Calculated properties

* MnPd2Al4 [#166], opposite spins on successive (10-10) layers: HSE06 density of states N(E) averaged over approximately EF ± 0.4 eV 0.273 states/eV per atom, maximum spin magnetic moment on a single atom 3.806 μB
* CuSeO3 [#11], same cell size and shape as AgSeO3: r²SCAN density of states N(E) averaged over approximately EF ± 0.4 eV 0.261 states/eV per atom, spin polarization ratio near the Fermi energy -58.51 %, maximum spin magnetic moment on a single atom 0.518 μB; vs experiment: unstrained CuSeO3 (monoclinic, P21/c): ordered moment 0.46 μB (for Cu, 1.5 K, neutron diffraction)
* Zr2IrCo [#166], [110]–[001] shear strain: +2.25%: HSE06 density of states N(E) averaged over approximately EF ± 0.4 eV 0.338 states/eV per atom, maximum spin magnetic moment on a single atom 1.853 μB
* Mn4Fe2Pd2CoNi3 [#107]: GGA-PBEsol density of states N(E) averaged over approximately EF ± 0.4 eV 0.798 states/eV per atom, spin polarization ratio near the Fermi energy -30.54 %, maximum spin magnetic moment on a single atom 3.610 μB
* LaYRh2In4 [#12]: GGA-PBEsol density of states N(E) averaged over approximately EF ± 0.4 eV 0.510 states/eV per atom
* Ti4BC [#74], 8 GPa: GGA-PBEsol density of states N(E) averaged over approximately EF ± 0.4 eV 0.680 states/eV per atom
* ordered Sn2MgS1.5Se1.5 [#12], 6 GPa: r²SCAN density of states N(E) averaged over approximately EF ± 0.4 eV 0.065 states/eV per atom
* Ba4NiBiO8 [#65]: r²SCAN density of states N(E) averaged over approximately EF ± 0.4 eV 0.140 states/eV per atom
* NbWSe5 [#11], under biaxial strain of +0.8% in the (100) plane: GFN1-xTB (tight binding) density of states N(E) averaged over approximately EF ± 0.4 eV 0.453 states/eV per atom, E(ε) − E(0) 1.136 meV per atom, average in-plane stress (σxx + σyy)/2 (tensile > 0) 1.107 GPa
* ordered W0.75Mo0.25SeTe [#6], (001) in-plane biaxial strain of +3%, no out-of-plane cell relaxation: r2SCAN+rVV10 density of states N(E) averaged over approximately EF ± 0.4 eV 0.276 states/eV per atom
* NaRuFeP2 [#22], I-4m2 atomic arrangement: GGA-PBEsol (remark: doubtful: it relaxed to a cell whose proportions differ from the given one's by over 8%) density of states N(E) averaged over approximately EF ± 0.4 eV 0.560 states/eV per atom
* ordered TaReSe2.5Te1.5 [#156]: rev-vdW-DF2 density of states N(E) averaged over approximately EF ± 0.4 eV 0.750 states/eV per atom, spin polarization ratio near the Fermi energy 3.31 %, maximum spin magnetic moment on a single atom 0.307 μB
* Mn3Sn2 [#62]: BLYP density of states N(E) averaged over approximately EF ± 0.4 eV 0.911 states/eV per atom, spin polarization ratio near the Fermi energy -10.63 %, maximum spin magnetic moment on a single atom 2.458 μB; vs experiment: ordered moment 2.3 μB (powder, for Mn, neutron diffraction at low temperature)
* C14 PuOs2: r²SCAN density of states N(E) averaged over approximately EF ± 0.4 eV 1.273 states/eV per atom, spin polarization ratio near the Fermi energy 37.45 %, maximum spin magnetic moment on a single atom 4.575 μB
* Cd4MnPd5 [#123], opposite spins on successive (100) layers: GGA-PBEsol density of states N(E) averaged over approximately EF ± 0.4 eV 0.325 states/eV per atom, maximum spin magnetic moment on a single atom 3.881 μB
* TiNbRh6In4 [#65]: vdW-DF3-opt2 density of states N(E) averaged over approximately EF ± 0.4 eV 0.698 states/eV per atom
* Nb11W [#65]: HSE12s density of states N(E) averaged over approximately EF ± 0.4 eV 1.146 states/eV per atom
* Magnéli phase V9O17, under biaxial strain of -0.75% in the (001) plane: LDA (remark: doubtful: the cells may differ in a second way, such as a distortion that only some of them made, so their differences needn't come from the stated change) density of states N(E) averaged over approximately EF ± 0.4 eV 0.587 states/eV per atom, maximum spin magnetic moment on a single atom 1.279 μB
* Ba3CaSn2O9 [P-3m1], -2% biaxial strain in the (10-10) plane: GGA-PBEsol density of states N(E) averaged over approximately EF ± 0.4 eV 0.816 states/eV per atom, E(ε) − E(0) 7.106 meV per atom, average in-plane stress (σxx + σyy)/2 (tensile > 0) -3.624 GPa
* orthorhombic TiNiSi [Pnma], +2.4% shear strain between [010] and [001]: GGA-PBEsol density of states N(E) averaged over approximately EF ± 0.4 eV 0.533 states/eV per atom, E(ε) − E(0) 2.825 meV per atom, shear stress 2.943 GPa
* Ba8Cu3Au3Zn2 [#1]: r²SCAN density of states N(E) averaged over approximately EF ± 0.4 eV 0.751 states/eV per atom, energy difference ΔE with respect to the Fmm2 arrangement having 100% dissimilar-atom pairs 1.138 meV per atom
* Rh5RuAl6 [#65]: r2SCAN+rVV10 density of states N(E) averaged over approximately EF ± 0.4 eV 0.159 states/eV per atom
* FeIr2Zn [#123]: MVS density of states N(E) averaged over approximately EF ± 0.4 eV 0.638 states/eV per atom, spin polarization ratio near the Fermi energy -1.46 %, maximum spin magnetic moment on a single atom 3.110 μB
* In2B4N5P [#156]: SCAN (remark: doubtful) density of states N(E) averaged over approximately EF ± 0.4 eV 0.231 states/eV per atom